Calculated properties

| formula | space group | method | remark | result | experimental value |
|---|---|---|---|---|---|
| Be2Pb2PAs3 | C2 | MACE-MPA-0 (machine-learned potential) | - | isotropic shear modulus μ (Hill approximation) 26.49 GPa; isotropic Young's modulus in the Voigt–Reuss–Hill (VRH) scheme 70.29 GPa; highest zone-center phonon frequency of the computed cell 560.6 cm^-1; Poisson's ratio from the Hill-averaged bulk and shear moduli 0.327; isotropic aggregate VP 4.062 km/s; S-wave velocity of the polycrystalline material 2.060 km/s | - |
| BaZnAgGe2 | I-4m2 | PET-OMAD-S (machine-learned potential) | - | isotropic shear modulus μ (Hill approximation) 32.54 GPa; isotropic Young's modulus in the Voigt–Reuss–Hill (VRH) scheme 82.96 GPa; C11 107.8 GPa; C12 28.02 GPa; C13 45.71 GPa; C33 98.30 GPa | - |
| post-perovskite calcium tin oxide | - | PET-OMAD-S (machine-learned potential) | - | isotropic shear modulus μ (Hill approximation) 71.92 GPa; isotropic Young's modulus in the Voigt–Reuss–Hill (VRH) scheme 184.0 GPa; Poisson's ratio from the Hill-averaged bulk and shear moduli 0.279; isotropic aggregate VP 6.443 km/s; S-wave velocity of the polycrystalline material 3.567 km/s; elastic Debye temperature θD 514.6 K | CaSnO3 (Pnma): shear modulus = 88 GPa (powder, ultrasonic interferometry); CaSnO3 (orthorhombic, Pnma): longitudinal speed of sound = 6.97 km/s (polycrystal); CaSnO3 (perovskite structure, Pnma): transverse speed of sound = 3.87 km/s (polycrystal) |
| tetragonal ReAlSn | I4mm | PET-OMat-S (machine-learned potential) | - | isotropic shear modulus μ (Hill approximation) 107.2 GPa; isotropic Young's modulus in the Voigt–Reuss–Hill (VRH) scheme 261.1 GPa; C11 267.9 GPa; C12 100.2 GPa; C13 99.00 GPa; C33 256.2 GPa | - |
| orthorhombic Sr2Zn3HgAl4 | Amm2 | PET-OMAD-S (machine-learned potential) | - | isotropic shear modulus μ (Hill approximation) 33.14 GPa; isotropic Young's modulus in the Voigt–Reuss–Hill (VRH) scheme 83.52 GPa; highest zone-center phonon frequency of the computed cell 262.7 cm^-1; energy of mixing ΔE_mix (reference states: SrZn2Al2 and SrHg2Al2, both in space group I4/mmm) -1.993 meV atom⁻¹; Poisson's ratio from the Hill-averaged bulk and shear moduli 0.260; isotropic aggregate VP 4.321 km/s | - |
| rhombohedral CaMgSbI | R-3m | PET-OMat-S+D3(BJ) (machine-learned potential) | - | isotropic shear modulus μ (Hill approximation) 13.50 GPa; isotropic Young's modulus in the Voigt–Reuss–Hill (VRH) scheme 34.11 GPa; C11 55.32 GPa; C12 19.79 GPa; C13 12.17 GPa; C33 30.11 GPa | - |
| orthorhombic Sc2HfS4 | Cmmm | SevenNet-0 (machine-learned potential) | - | isotropic shear modulus μ (Hill approximation) 30.08 GPa; isotropic Young's modulus in the Voigt–Reuss–Hill (VRH) scheme 78.65 GPa; Poisson's ratio from the Hill-averaged bulk and shear moduli 0.307; isotropic aggregate VP 4.783 km/s; S-wave velocity of the polycrystalline material 2.522 km/s; elastic Debye temperature θD 309.8 K | - |
| orthorhombic WMo2 | Fmmm | PET-OMAD-S (machine-learned potential) | - | isotropic shear modulus μ (Hill approximation) 102.3 GPa; isotropic Young's modulus in the Voigt–Reuss–Hill (VRH) scheme 272.6 GPa; Poisson's ratio from the Hill-averaged bulk and shear moduli 0.333; isotropic aggregate VP 5.508 km/s; S-wave velocity of the polycrystalline material 2.758 km/s; elastic Debye temperature θD 369.7 K | - |
| orthorhombic Mg3Ni2Cu | Cmmm | PET-OMat-S (machine-learned potential) | - | isotropic shear modulus μ (Hill approximation) 26.52 GPa; isotropic Young's modulus in the Voigt–Reuss–Hill (VRH) scheme 71.97 GPa; Poisson's ratio from the Hill-averaged bulk and shear moduli 0.357; isotropic aggregate VP 4.958 km/s; S-wave velocity of the polycrystalline material 2.338 km/s; elastic Debye temperature θD 321.4 K | - |
| trigonal TiAs2O6Br2 | P-3 | SevenNet-0+D3(BJ) (machine-learned potential) | - | isotropic shear modulus μ (Hill approximation) 26.55 GPa; isotropic Young's modulus in the Voigt–Reuss–Hill (VRH) scheme 67.05 GPa; C11 95.08 GPa; C12 22.97 GPa; C13 32.52 GPa; C33 62.45 GPa | - |
| monoclinic Ga2TeSSe | Cc | LC-ωPBE | - | isotropic shear modulus μ (Hill approximation) 20.26 GPa; isotropic Young's modulus in the Voigt–Reuss–Hill (VRH) scheme 49.73 GPa; highest zone-center phonon frequency of the computed cell 389.0 cm^-1; Poisson's ratio from the Hill-averaged bulk and shear moduli 0.227; isotropic aggregate VP 3.582 km/s; S-wave velocity of the polycrystalline material 2.128 km/s | - |
| hexagonal Sc2MoB6 | P6/mmm | PET-OMAD-S (machine-learned potential) | - | isotropic shear modulus μ (Hill approximation) 201.1 GPa; isotropic Young's modulus in the Voigt–Reuss–Hill (VRH) scheme 458.2 GPa; C11 532.1 GPa; C12 26.76 GPa; C13 121.4 GPa; C33 320.1 GPa | - |
| hexagonal ZnNb2B6 | P6/mmm | PET-OMat-S (machine-learned potential) | - | isotropic shear modulus μ (Hill approximation) 138.5 GPa; isotropic Young's modulus in the Voigt–Reuss–Hill (VRH) scheme 347.1 GPa; C11 476.1 GPa; C12 98.53 GPa; C13 158.4 GPa; C33 335.7 GPa | - |
| trigonal Al3GaS4F4 | P3m1 | PET-MAD-S 1.6+D3(BJ) (machine-learned potential) | - | isotropic shear modulus μ (Hill approximation) 22.26 GPa; isotropic Young's modulus in the Voigt–Reuss–Hill (VRH) scheme 55.91 GPa; C11 102.8 GPa; C12 35.77 GPa; C13 17.97 GPa; C33 39.39 GPa | - |
| orthorhombic Pt10CuNi | Imm2 | EAM (force field) | - | isotropic shear modulus μ (Hill approximation) 62.31 GPa; isotropic Young's modulus in the Voigt–Reuss–Hill (VRH) scheme 172.6 GPa; highest zone-center phonon frequency of the computed cell 191.7 cm^-1; energy of mixing ΔE_mix (reference states: Pt5Ni and Pt5Cu, both in space group P-62m) -0.284 meV atom⁻¹; Poisson's ratio from the Hill-averaged bulk and shear moduli 0.385; isotropic aggregate VP 4.091 km/s | - |
| tetragonal Pd2Au2Zn | I4/mmm | PET-OMAD-S (machine-learned potential) | - | isotropic shear modulus μ (Hill approximation) 44.04 GPa; isotropic Young's modulus in the Voigt–Reuss–Hill (VRH) scheme 121.4 GPa; C11 211.9 GPa; C12 131.2 GPa; C13 155.5 GPa; C33 193.8 GPa | - |
| hexagonal BaPt3Ge2 | P6/mmm | PET-OMat-S (machine-learned potential) | doubtful: it relaxed to a cell whose proportions differ from the given one's by over 8% | isotropic shear modulus μ (Hill approximation) 30.75 GPa; isotropic Young's modulus in the Voigt–Reuss–Hill (VRH) scheme 84.21 GPa; C11 141.9 GPa; C12 80.37 GPa; C13 82.28 GPa; C33 208.4 GPa | - |
| HgTlAlSeTe3 | P1 | DFT (PBEsol) | - | isotropic shear modulus μ (Hill approximation) 15.04 GPa; isotropic Young's modulus in the Voigt–Reuss–Hill (VRH) scheme 38.36 GPa; Poisson's ratio from the Hill-averaged bulk and shear moduli 0.275; isotropic aggregate VP 2.688 km/s; S-wave velocity of the polycrystalline material 1.497 km/s | - |
| orthorhombic W2PtNi | Pmm2 | MACE-MPA-0 (machine-learned potential) | - | isotropic shear modulus μ (Hill approximation) 103.9 GPa; isotropic Young's modulus in the Voigt–Reuss–Hill (VRH) scheme 279.3 GPa; Poisson's ratio from the Hill-averaged bulk and shear moduli 0.345; isotropic aggregate VP 4.974 km/s; S-wave velocity of the polycrystalline material 2.421 km/s; elastic Debye temperature θD 331.6 K | - |
| rhombohedral BaIn2P2 | R-3m | DFT (PBEsol) | - | isotropic shear modulus μ (Hill approximation) 32.71 GPa; isotropic Young's modulus in the Voigt–Reuss–Hill (VRH) scheme 81.40 GPa; C11 101.7 GPa; C12 23.70 GPa; C13 31.75 GPa; C33 99.64 GPa | - |
| monoclinic ScYTl2Te3S | Pm | PET-MAD-S 1.6 (machine-learned potential) | - | isotropic shear modulus μ (Hill approximation) 21.75 GPa; isotropic Young's modulus in the Voigt–Reuss–Hill (VRH) scheme 53.42 GPa; Poisson's ratio from the Hill-averaged bulk and shear moduli 0.228; isotropic aggregate VP 3.125 km/s; S-wave velocity of the polycrystalline material 1.855 km/s; elastic Debye temperature θD 193.8 K | - |
| orthorhombic Ga3Al2AsSb4 | Imm2 | PET-OMat-S (machine-learned potential) | - | isotropic shear modulus μ (Hill approximation) 29.80 GPa; isotropic Young's modulus in the Voigt–Reuss–Hill (VRH) scheme 74.14 GPa; Poisson's ratio from the Hill-averaged bulk and shear moduli 0.244; HV (empirical estimate) 4.499 GPa; isotropic aggregate VP 4.298 km/s; S-wave velocity of the polycrystalline material 2.501 km/s | - |
| cubic Mg3CdO4 | P-43m | SevenNet-0 (machine-learned potential) | - | isotropic shear modulus μ (Hill approximation) 38.27 GPa; isotropic Young's modulus in the Voigt–Reuss–Hill (VRH) scheme 102.7 GPa; C11 134.8 GPa; C12 95.38 GPa; C44 59.58 GPa; Poisson's ratio from the Hill-averaged bulk and shear moduli 0.342 | - |
| L12 AgCu3 | Pm-3m | DFT (LDA) | - | isotropic shear modulus μ (Hill approximation) 55.30 GPa; isotropic Young's modulus in the Voigt–Reuss–Hill (VRH) scheme 149.9 GPa; C11 212.2 GPa; C12 152.8 GPa; C44 83.76 GPa; Poisson's ratio from the Hill-averaged bulk and shear moduli 0.355 | - |